Computed values

Within rigid-ion Morse (force field), ordered Mg0.75Zn0.25O (Pm-3m) (-1% biaxial strain in the (001) plane) is found to have a strain energy of 2.025 meV per atom and an average in-plane stress (tensile positive) of -3.538 GPa.
SrMn2Sb2 (P-3m1) (-1% biaxial strain in the (0001) plane) was studied in HSE06 (remark: not the ground state; doubtful: it relaxed to a cell whose proportions differ from the given one's by over 8%), where its near-Fermi-level density of states (DOS, window half-width ≈ 0.2 eV) equals 0.036 states/eV per atom, its spin polarization near EF equals -49.76 %, its max. atomic spin moment ms equals 4.682 μ_B, its strain energy equals 1.735 meV per atom and its average in-plane stress (tensile positive) equals -0.969 GPa.
Within BEEF-vdW, HfTaB4 (Immm) is found to have a calculated bandgap of 0.0 eV.
CaSnTe2 (P4/mmm) was studied in RPA@r²SCAN (remark: doubtful: it includes the strain energy of another functional's geometry), where its E_mix (ref. SnTe and CaTe, both Fm-3m) equals 9.400 meV per atom.
Within PET-OMat-S (machine-learned potential), Al5P3BiSb (R3m) is found to have a ΔHf of -0.3 eV per atom.
Within r2SCAN, anti-ThCr2Si2-type La2BiO2 (+1.6% biaxial strain in the (001) plane) is found to have a lattice strain Δd/d0 of the (001) planes of -1.238 %.
BaCa2Bi2 (P-3m1) was studied in r2SCAN, where its density equals 5.166 g/cm^3, its mean nearest-neighbour distance equals 3.296 Å, its unit cell dimension a equals 5.268 Å, its cell parameter along the c axis equals 8.498 Å and its mean bond length between the Bi site and its 4 nearest neighbours equals 3.220 Å.
Within HISS, ZnBAlS4 (I-4) is found to have a calculated smallest direct gap of 4.528 eV.
Within HISS+SOC, MgLaAgGe2 (F222) is found to have a mean atomic volume of 21 Å³ per atom.
RbYSTe (R3m) was studied in vdW-DF-cx, where its calculated smallest direct gap equals 2.037 eV.
Within r2SCAN, Ag3SnF7 (Cm) (at 2 GPa) is found to have a mean atomic volume of 14 Å³ per atom.
ordered Si0.5Ge0.5 (P3m1) (at 6 GPa) was studied in LDA, where its mean atomic volume equals 20 Å³ per atom.
TlAlPAs (R3m) was studied in MS1, where its mean atomic volume equals 25 Å³ per atom.
NbRuC (P3m1) was studied in BEEF-vdW, where its near-Fermi-level density of states (DOS, window half-width ≈ 0.2 eV) equals 0.791 states/eV per atom, its mean carrier speed at the Fermi energy equals 3.679 10⁵ m/s, its ħω_p (directional average) equals 4.942 eV, its intraband plasma energy for polarisation parallel to the basal plane equals 4.492 eV, its Drude ħω_p (c-axis component) equals 5.737 eV and its orientationally averaged ρλ figure of merit equals 8.104 10⁻¹⁶ Ω m².
Within PET-MAD-S 1.6 (machine-learned potential), ordered K0.5Na0.5InSi (P4mm) is found to have a ΔHf of 0.0 eV per atom.
Within r²SCAN+SOC, Ca2RuGaN (P4/mmm) is found to have a mean atomic volume of 19 Å³ per atom.
Li3HfZr2Se6 (P-31m) was studied in PET-OMAD-S (machine-learned potential), where its vt (polycrystal) equals 2.412 km/s and its ΘD (elastic) equals 296.5 K.
Fe3PdN (Pm-3m) was studied in PBEsol, where its net spin moment equals 1.6 μ_B/atom.
La6BiAsO12 (R-3) was studied in PBEsol, where its calculated bandgap equals 2.3 eV.
Within r2SCAN, Zn7S2Se2Te3 (C2/m) is found to have a lowest zone-centre optic mode frequency (negative when imaginary) of -67.87 cm⁻¹.
AlVO4 (C2/m) was studied in PBEsol, where its mean atomic volume equals 11 Å³ per atom.
Within PET-MAD-S 1.6 (machine-learned potential), SrCu2S2 (I4/mmm) is found to have a bulk modulus B of 75 GPa.
InP (P-6m2) was studied in PBEsol, where its lowest zone-centre optic mode frequency (negative when imaginary) equals 141.3 cm⁻¹.
Within MACE-MPA-0 (machine-learned potential), Hf4Au4InGa3 (P-43m) is found to have a VRH shear modulus G of 34.14 GPa, a Young's modulus E in the Hill approximation of 93.03 GPa, a Γ-point frequency of the computational cell's topmost phonon branch of 169.0 cm⁻¹, an E_mix (ref. HfAuIn and HfAuGa, both F-43m) of 9.499 meV per atom, a Poisson's ratio (Hill) of 0.362 and an aggregate compressional wave velocity VP of 3.638 km/s.
LuCoH6 (R-3m) (on the lattice of LaCoH6) was studied in r2SCAN, where its mean nearest-neighbour distance equals 1.644 Å and its mean bond length between the Lu site and its 12 nearest neighbours equals 2.491 Å.
Within PET-OMat-S (machine-learned potential), Mo2RuNi (Pmm2) is found to have a lowest zone-centre optic mode frequency (negative when imaginary) of 71.92 cm⁻¹.
Within r²SCAN+D3(BJ), KNbO3 (R-3) is found to have a mean atomic volume of 15 Å³ per atom. In experiments on KNbO3 (P4mm), the volume is 12.98 Å³/atom (diffraction).
AlAsO4 (I-4) (+1% biaxial strain in the (001) plane) was studied in HSE06+BSE, where its binding energy Eb of the lowest-energy direct exciton equals 1.904 eV, its energy of the lowest optically active exciton equals 5.473 eV and its refractive index at 589 nm including excitonic effects equals 1.586. Experimentally, unstrained AlAsO4 (trigonal, P3121) has a refractive index of 1.596 (at 589.6 nm).
Within r²SCAN-L, ordered Sn0.25Ge0.125Si0.625 (P3m1) is found to have a near-Fermi-level density of states (DOS, window half-width ≈ 0.2 eV) of 0.051 states/eV per atom.
BeTe (R-3m) was studied in rev-vdW-DF2, where its mean atomic volume equals 23 Å³ per atom.
Within r2SCAN, ordered MgHf0.5Zr1.5In3 (I4mm) (at 1.5 GPa) is found to have a calculated bandgap of 0.0 eV.
ScZnIn2 (P4/mmm) was studied in WC (remark: without LO-TO splitting), where its top zone-centre optical mode equals 241 cm⁻¹.